Simulation summary

PBEsol0 gives LaSeO in I4/mmm (on the lattice of LaSO) a theoretical direct gap E$_{g}$,dir of 3.005 eV.
r²SCAN+SOC gives A15 niobium-germanium in Pm$\bar{3}$n (+0.75% uniaxial strain along [110]) a volume of 17.1 Å3/atom. In the lab, unstrained Nb3Ge (Pm-3n) shows a volume of 17.25 Å³/atom (diffraction).
DFT-HSE06 gives AgBS2 in I-42d a theoretical E$_{g}$ of 3.02 eV.
DFT-r2SCAN gives ZnTi$_{3}$ in Pm$\bar{3}$n a mean density of states in a window of roughly ±0.2 eV centred on E$_{F}$ of 0.963 states/eV per atom.
optB88-vdW gives HfSeTe in P3m1 (+1% biaxial strain in the (0001) plane) (remark: without LO-TO splitting) a highest optical phonon frequency at Γ of 186 cm^-1.
OFR2 predicts that SnNi in P6$_{3}$/mmc (+0.75% uniaxial strain along [0001]) has a volume of 16.8 Å3/atom. As measured, unstrained SnNi (P63/mmc) has a volume of 18.18 Å³/atom (diffraction).
DFT-HSE06 gives CaNiPN in P4/nmm a theoretical E$_{g}$ of 0.00 eV.
DFT-PBEsol gives CuBiW2O8 in P1 (-0.5% biaxial strain in the (001) plane) a unit-cell parameter a of 4.984 Å, a cell parameter along the b axis of 5.992 Å, a lattice constant c of 6.191 Å, a ρ of 8.049 g cm⁻³, an average nearest-neighbor distance of 1.868 Å and a shortest Cu nearest-neighbour distance of 1.818 Å. In the lab, CuBiW2O8 (P1) shows a = 6.074, b = 6.083, c = 5.006 Å (crystal structure determination, on the paper's own axes).
DFT-r2SCAN gives platinum (Pt) a volume of 15.3 Å3/atom. Experimentally, it has a volume of 15.08 Å³/atom (diffraction).
DFT-r2SCAN predicts that Ga$_{2}$AlInP$_{4}$ in Amm2 (on the lattice of InAlGa2As4) (remark: without LO-TO splitting) has a highest optical phonon frequency at Γ of 357 cm^-1.
DFT-PBEsol predicts that Bi$_{3}$Ga$_{2}$In in I$\bar{4}$m2 (on the lattice of InGa2Sb3) has a mean density of states in a window of roughly ±0.2 eV centred on E$_{F}$ of 0.084 states/eV per atom.
DFT-r2SCAN gives Hg$_{3}$MgSe$_{3}$Te in P3m1 a lowest zone-centre optic mode frequency (negative when imaginary) of 16.51 cm^-1.
PET-OMat-S (machine-learned potential) gives Ga$_{7}$N$_{2}$P$_{2}$As$_{3}$ in R3m (-0.75% biaxial strain in the (0001) plane) a lowest zone-centre optic mode frequency (negative when imaginary) of 36.47 cm^-1.
DFT-PBEsol predicts that FeMn$_{2}$Ti$_{3}$ in P4/mmm has a net magnetic moment μ of 0.19 μ_B/atom.
PBE0-1/3 gives ZnHgMg$_{2}$Se$_{4}$ in R3m a theoretical direct gap E$_{g}$,dir of 2.656 eV.
PET-OMAD-S (machine-learned potential) predicts that Hf2ZrC2N in I4mm has an incompressibility of 234 GPa.
PET-OMat-S+D3(BJ) (machine-learned potential) predicts that Co2SbAsS2 in P21 (+1% uniaxial strain along [001]) has an E$_{strained}$ − E$_{unstrained}$ of 1.223 meV atom⁻¹ and a uniaxial stress σ (positive in tension) of 2.651 GPa.
DFT-r2SCAN predicts that RhLaGe$_{3}$ in I4mm (remark: without LO-TO splitting) has a highest optical phonon frequency at Γ of 255 cm^-1. In experiments on RhLaGe3 (I4mm), the highest zone-centre phonon is 267.1 cm⁻¹ (body-centred tetragonal, non-centrosymmetric, single crystal, 10 K, Raman scattering).
LAK predicts that CoIrCaSi$_{2}$ in I$\bar{4}$m2 has a volume of 16.0 Å3/atom.
DFT-r2SCAN predicts that Zn$_{2}$HgMg$_{3}$Te$_{6}$ in P3m1 has a hole effective mass m$_{h}$* harmonically averaged over directions of 0.293 mₑ.
DFT-r2SCAN predicts that AuRh$_{3}$Ta$_{2}$ in Pm has a mean density of states in a window of roughly ±0.4 eV centred on E$_{F}$ of 0.612 states/eV per atom, a frequency of the highest optical mode at Γ in the computed cell of 236.9 cm^-1 and an alloy formation enthalpy from the Cmcm parent compounds TaRh$_{2}$ and TaAu$_{2}$ of -11.65 meV atom⁻¹.
rev-vdW-DF2 predicts that Al$_{3}$Fe$_{2}$Ca in P4/mmm (+2.25% shear strain between [110] and [001]) has a net magnetic moment μ of 0.17 μ_B/atom.
DFT-PBEsol predicts that Al$_{2}$GaP$_{2}$Sb in I$\bar{4}$m2 (remark: doubtful) has an average high-frequency dielectric constant of 10.96 and a directionally averaged long-wavelength refractive index of 3.311.
DFT-PBEsol predicts that TiSiC2 in P3m1 (at 12 GPa) has a theoretical direct gap E$_{g}$,dir of 1.095 eV.
DFT-r2SCAN predicts that AgCNSe in Pnnm has a theoretical E$_{g}$ of 2.32 eV.
DFT-HSE06 predicts that In$_{2}$Rh in Fm$\bar{3}$m (on the lattice of AuIn2) has a mean density of states in a window of roughly ±0.2 eV centred on E$_{F}$ of 0.483 states/eV per atom and a mean magnitude of the group velocity on the Fermi surface of 9.558 10⁵ m/s.
DFT-PBEsol predicts that Y3Ga5O4 in C2 has a mean density of states in a window of roughly ±0.4 eV centred on E$_{F}$ of 0.294 states/eV per atom.
optPBE-vdW gives InSc$_{2}$YN$_{4}$ in Pmm2 a volume of 12.8 Å3/atom.
rev-vdW-DF2 gives ZnBeTe$_{2}$ in I$\bar{4}$2d (remark: doubtful: it includes the strain energy of another functional's geometry) a ΔH$_{f}$ of -0.40 eV/atom.
DFT-PBEsol predicts that Zn$_{3}$CaSr$_{2}$ in P4/mmm has a lowest zone-centre optic mode frequency (negative when imaginary) of 67.43 cm^-1, a basal-plane resistivity due to electron-phonon scattering at 300 K of 22.52 micro-ohm cm, a phonon resistivity ρ$_{ph}$ parallel to c at T = 300 K of 29.42 micro-ohm cm, an electron-phonon coupling strength λ of 0.399 and an average distance an electron travels between collisions at 300 K of 6.577 nm.
r²SCAN+rVV10 predicts that CrMoV2 in Immm has a volume of 13.1 Å3/atom.
mBEEF gives AcZn2VN4 in I-42m (+2% uniaxial strain along [001], other dimensions held) a theoretical direct gap E$_{g}$,dir of 1.826 eV.